Simulation summary

Within vdW-DF3-opt2, MoBr3 (space group Pmmn) is found to have an energy of formation of -0.55 eV/atom. Experimentally, MoBr3 (phase not stated) has a formation enthalpy of -283.7 kJ/mol (298.15 K, equilibrium measurements).
Within rVV10, CsTbCdSe3 (space group Cmcm) is found to have a volume of 32.0 Å³/atom. Experiment gives it a volume of 31.23 Å³/atom (153 K, diffraction).
rock-salt HfN (space group Fm-3m) was studied in MS2, where its energy of formation equals -1.77 eV/atom. Measurements on it find a formation enthalpy of -88.2 kcal/mol (B1, 298 K).
GaSb was studied in BLYP, where its volume equals 32.0 Å³/atom.